DFT results

When W3Zn2CdGa6 [Fmmm] is calculated with PBEsol, the V/N is 15 Å^3/atom.

When HgZnMgO3 [P2/m] (under uniaxial strain of -2% in the [001] direction) is calculated with PBEsol, the V/N is 12 Å^3/atom.

When Li2Ga2Se3Te [C2] is calculated with PET-OMat-S (machine-learned potential), the V/N is 26 Å^3/atom.

We ran LDA on SrSi2-type BaSi2 ((111) in-plane biaxial strain of +2%) and found that its V/N is 25 Å^3/atom. Experimentally, unstrained BaSi2 (P-3m1) has a volume of 25.20 Å³/atom (diffraction).

When V2MoN3 [R32] is calculated with PET-OMAD-S (machine-learned potential), the V/N is 9 Å^3/atom.

When ZnCoZrSc [P4mm] is calculated with HSE06, the V/N is 18 Å^3/atom.

When ZnIrBa2N [P4/mmm] (under uniaxial strain of +2% in the [110] direction) is calculated with HSE06, the V/N is 26 Å^3/atom.

We ran r2SCAN+D3(BJ) on ordered AlSI0.5Br0.5 [Cm] and found that its V/N is 28 Å^3/atom.

When GaAg3Ba [I4mm] is calculated with PBEsol, the V/N is 23 Å^3/atom.

We ran PBEsol on TaN [I41md] ((001) in-plane biaxial strain of +1.6%) and found that its V/N is 11 Å^3/atom. In the lab, unstrained TaN (P6/mmm) shows a volume of 11.31 Å³/atom (diffraction).

We ran r2SCAN+rVV10 on rock-salt SrO [Fm-3m] and found that its V/N is 17 Å^3/atom. In experiments on it, the volume is 14.99 Å³/atom (diffraction).

We ran HSE06 on PtSiGe [Pmn21] and found that its V/N is 17 Å^3/atom.

When half-Heusler CuMgSb [F-43m] is calculated with HSE06, the V/N is 20 Å^3/atom. When it is measured, the volume is 19.55 Å³/atom (diffraction).

When Ag5Zr [Cmmm] is calculated with PBEsol, the V/N is 18 Å^3/atom.

When HfGe2 [Cmcm] ((001) in-plane biaxial strain of -1.5%) is calculated with PET-MAD-S 1.6 (machine-learned potential), the V/N is 17 Å^3/atom. Experiment gives unstrained HfGe2 (Cmcm) a volume of 18.03 Å³/atom (diffraction).

When ZrLi4S4 [I-42m] is calculated with r2SCAN, the V/N is 22 Å^3/atom.

When Zn5CdS4Se2 [P3m1] is calculated with r2SCAN, the V/N is 22 Å^3/atom.

We ran HSE06 on Cd3Au3Ag2 [C2/m] and found that its V/N is 19 Å^3/atom.

We ran SevenNet-0 (machine-learned potential) on Sn2TiO6 [P-31m] and found that its V/N is 12 Å^3/atom.

When SnB2TiO6 [R-3] is calculated with HISS, the V/N is 11 Å^3/atom.

When MgTiO3 [C2/m] is calculated with r2SCAN, the V/N is 11 Å^3/atom. Experiment gives MgTiO3 (R-3) a volume of 10.25 Å³/atom (diffraction).

We ran rev-vdW-DF2 on rock-salt TaC ((110) in-plane biaxial strain of -1.6%) and found that its V/N is 11 Å^3/atom. Measurements on unstrained TaC (Fm-3m) find a volume of 11.04 Å³/atom (diffraction).

When InTiHf [P4/nmm] is calculated with optB88-vdW, the V/N is 21 Å^3/atom.

We ran LDA on Te2Se [P63mc] and found that its V/N is 28 Å^3/atom.

When PtPdW [Cmcm] is calculated with HSEsol, the V/N is 15 Å^3/atom.

When AlMn2Mo [Fm-3m] ((001) in-plane biaxial strain of -1.5%) is calculated with rVV10, the V/N is 13 Å^3/atom.

When Nb2CN [Imm2] is calculated with r2SCAN+SOC, the V/N is 11 Å^3/atom.

When ordered ZnSe0.8Te0.2 [I-4m2] ((100) in-plane biaxial strain of -1%) is calculated with HSE06, the V/N is 24 Å^3/atom.

We ran PBEsol on PdNb3 [P4/mmm] and found that its V/N is 17 Å^3/atom.

When Li2N3Br [P4/mbm] is calculated with mBEEF, the V/N is 15 Å^3/atom.

We ran LDA on PdTaHfSb3 [I212121] and found that its V/N is 20 Å^3/atom.

When Al3GaN3As [Cm] (under an applied pressure of 8 GPa) is calculated with r2SCAN, the V/N is 13 Å^3/atom.